{"formula": "SrY2Sn9", "sg": "P4/mmm", "case": "Al substituting for Sn (site 1 of 4), 1 in 18", "xc": "DFT-PBEsol", "near-Fermi-level density of states (DOS, window half-width ≈ 0.4 eV) [states/eV per atom]": 0.458}
{"formula": "FeIr4Co3", "sg": "C2/m", "case": "Ni-on-Ir substitution, substituted fraction x = 1/16", "xc": "DFT (r2SCAN)", "remark": "doubtful: the cells may be in different spin or electronic states, so their differences needn't come from the stated change", "substitution energy [eV]": -0.47}
{"formula": "Cd2SnPbP4", "sg": "I-4", "xc": "optB88-vdW", "G_VRH [GPa]": 23.59, "Young's modulus E in the Hill approximation [GPa]": 61.27, "highest phonon frequency at q = 0 for the cell used in the calculation [cm-1]": 316.2, "mixing energy relative to CdSnP2 and CdPbP2 in the I-42d structure [meV/atom]": 0.500, "ν_VRH": 0.298, "longitudinal wave velocity of the polycrystalline aggregate [km/s]": 4.018}
{"formula": "MnRhCoGa", "sg": "F-43m", "xc": "DFT-PBEsol", "single-crystal elastic constant C12 [GPa]": 178.3, "single-crystal elastic constant C44 [GPa]": 131.7, "highest spin moment of any atom [μ_B]": 3.036, "ν_VRH": 0.311, "longitudinal wave velocity of the polycrystalline aggregate [km/s]": 5.921, "polycrystalline shear wave velocity [km/s]": 3.098}
{"formula": "(10-10)-oriented Sc4PtCu2Ga surface", "sg": "R-3m", "case": "6.6-Å-thick slab", "xc": "DFT-PBEsol", "near-Fermi-level density of states (DOS, window half-width ≈ 0.2 eV) [states/eV per atom]": 0.736}
{"formula": "Ru4Pd2Ni2Si5Ge3", "sg": "Cm", "xc": "HSE12", "theoretical electronic band gap [eV]": 0.00}
{"formula": "HfTiSi", "sg": "Pnma", "case": "neutral Si vacancy, 24-atom cell, from the pure elements", "xc": "DFT-PBEsol", "E_form [eV]": 3.83}
{"formula": "D03 Fe3Ni", "xc": "DFT (r2SCAN)", "near-Fermi-level density of states (DOS, window half-width ≈ 0.4 eV) [states/eV per atom]": 0.735, "electron spin polarization in an energy window around EF [%]": -62.04, "highest spin moment of any atom [μ_B]": 3.067, "orbital part of the moment on the most strongly magnetic element [μ_B]": 0.048}
{"formula": "Mn4AlC2As", "sg": "P-6m2", "xc": "hybrid DFT (HSE06)", "remark": "doubtful: it includes the strain energy of another functional's geometry", "heat of formation [eV/atom]": 0.30}
{"formula": "CuAlTe2", "sg": "I-42d", "case": "Ag substituting for Cu, 1 in 8", "xc": "DFT (r2SCAN)", "lattice parameter along the a axis [angstrom]": 6.079, "c [angstrom]": 12.03, "mean dopant–neighbour distance over the 4 closest atoms [angstrom]": 2.741, "atomic volume change ΔΩ/Ω0 [%]": 1.437}
{"formula": "ordered Pt3Ge1.5Si0.5", "sg": "C2/m", "case": "Au-on-Pt substitution (next to 3 Ge, 5 Pt and 2 Si), substituted fraction x = 1/18", "xc": "OFR2", "remark": "doubtful: it includes the strain energy of another functional's geometry", "substitution energy [eV]": 0.93}
{"formula": "Ti3RuZn2", "case": "(101) film, about 9 Å thick ({310} on the underlying cubic axes)", "xc": "DFT-PBEsol", "near-Fermi-level density of states (DOS, window half-width ≈ 0.2 eV) [states/eV per atom]": 0.887}
{"formula": "WAlO4", "sg": "Cmmm", "case": "Te substituting for W, 1 in 4", "xc": "PET-OMAD-S (machine-learned potential)", "substitution energy [eV]": 4.66}
{"formula": "BiTeSe4", "sg": "P2/m", "case": "2D slab, thickness of 4 layers", "xc": "HSE06+D3(BJ)", "electron work function [eV]": 5.93}
{"formula": "Mo2Sb3", "sg": "C2/m", "xc": "MACE-MPA-0 (machine-learned potential)", "mean atomic volume [Å^3/atom]": 21.0}
{"formula": "MnFe6Ge", "sg": "P-6m2", "case": "neutral Ge-on-Fe antisite (site 2 of 2), 24-atom cell", "xc": "DFT (r2SCAN)", "near-Fermi-level density of states (DOS, window half-width ≈ 0.4 eV) [states/eV per atom]": 0.651, "electron spin polarization in an energy window around EF [%]": -53.38, "total magnetic moment per cell [μ_B]": 57.54, "highest spin moment of any atom [μ_B]": 3.825}
{"formula": "CrNi5", "sg": "P-62m", "xc": "DFT-PBEsol", "near-Fermi-level density of states (DOS, window half-width ≈ 0.2 eV) [states/eV per atom]": 1.495, "electron spin polarization in an energy window around EF [%]": 0.18, "G_VRH [GPa]": 88.97, "Young's modulus E in the Hill approximation [GPa]": 238.1, "single-crystal elastic constant C11 [GPa]": 395.0, "single-crystal elastic constant C12 [GPa]": 194.0}
{"formula": "AgCu4", "sg": "P4/mmm", "xc": "hybrid DFT (HSE06)", "remark": "doubtful: it includes the strain energy of another functional's geometry", "heat of formation [eV/atom]": 0.06}
{"formula": "(110)-oriented MnPd3Al4 surface", "sg": "P4/mmm", "case": "8.4-Å-thick slab", "xc": "hybrid DFT (HSE06)", "total magnetic moment per atom [Bohr magnetons per atom]": 0.45}
{"formula": "MgGa3", "sg": "Pm-3m", "case": "(111) surface, 11.9 Å film", "xc": "hybrid DFT (HSE06)", "remark": "doubtful", "electron work function [eV]": 3.89}
{"formula": "(11-20)-oriented 3R-CuAlO2 surface", "case": "5.7-Å-thick slab", "xc": "hybrid DFT (HSE06)", "surface formation energy [J m-2]": 1.23}
{"formula": "Ag3Cu", "sg": "P4/mmm", "case": "neutral Ag vacancy (site 1 of 4), 32-site supercell", "xc": "vdW-DF3-opt2", "near-Fermi-level density of states (DOS, window half-width ≈ 0.4 eV) [states/eV per atom]": 0.306}
{"formula": "cubic BaMoO3", "case": "Cd-on-Mo substitution, substituted fraction x = 1/8", "xc": "DFT-PBEsol", "near-Fermi-level density of states (DOS, window half-width ≈ 0.4 eV) [states/eV per atom]": 0.351}
{"formula": "CaMgIn", "sg": "P31m", "case": "neutral In vacancy (next to 3 Ca and 6 Mg), 27-atom cell, from the pure elements", "xc": "DFT (r2SCAN)", "E_form [eV]": 1.52}
{"formula": "stannite Cu2ZnSiTe4", "xc": "HISS", "theoretical largest gap near EF [eV]": 1.509, "theoretical HOMO-LUMO gap [eV]": 1.509, "expt.": "band gap 1.47 eV (tetragonal)"}
{"formula": "As2Se3", "sg": "C2/m", "case": "W-on-As substitution (3-fold site), substituted fraction x = 1/12", "xc": "SOGGA", "remark": "doubtful: the moment doesn't fit the electron count, so bands are partly filled on this k-mesh", "total magnetic moment per cell [μ_B]": 2.581, "highest spin moment of any atom [μ_B]": 1.452}
{"formula": "(100)-oriented BaNd2CoO5 surface", "sg": "Immm", "case": "3.7-Å-thick slab", "xc": "PBEsol+U", "valence band maximum below the vacuum level [eV]": 2.96}
{"formula": "Cr4Al", "sg": "I4/m", "xc": "DFT (r2SCAN)", "remark": "doubtful: it includes the strain energy of another functional's geometry", "heat of formation [eV/atom]": 0.14}
{"formula": "hexagonal WO3", "sg": "P6/mmm", "case": "Hf substituting for W, 16.7% Hf", "xc": "hybrid DFT (HSE06)", "remark": "doubtful: the moment doesn't fit the electron count, so bands are partly filled on this k-mesh", "theoretical largest gap near EF [eV]": 1.414, "theoretical HOMO-LUMO gap [eV]": 0.000, "total magnetic moment per cell [μ_B]": 0.998, "highest spin moment of any atom [μ_B]": 0.217, "expt.": "WO3 (hexagonal, P6/mmm): band gap 2.74 eV (nanostructure, UV-vis diffuse reflectance)"}
{"formula": "Cs2MoOBr5", "sg": "I4mm", "xc": "TASK", "highest spin moment of any atom [μ_B]": 1.015}
{"formula": "Mn3Fe3Ge2", "sg": "P-6m2", "case": "neutral B at an interstitial site, 24-site supercell", "xc": "DFT (r2SCAN)", "near-Fermi-level density of states (DOS, window half-width ≈ 0.4 eV) [states/eV per atom]": 0.679, "electron spin polarization in an energy window around EF [%]": -30.67, "total magnetic moment per cell [μ_B]": 51.21, "highest spin moment of any atom [μ_B]": 3.446}
{"formula": "Ag5Al", "sg": "Cm", "xc": "BEEF-vdW", "near-Fermi-level density of states (DOS, window half-width ≈ 0.4 eV) [states/eV per atom]": 0.260}